Computed values

compound; symmetry; system; functional; remark; PBEsol+U+V band gap [eV]; experiment
NdCrO3; Pnma; element: Cr; PBEsol+U+V (U and V by linear response); 4f levels left out; 4.20; optical gap = 3.1 eV (at room temperature, from a Tauc plot of absorption, on a polycrystal)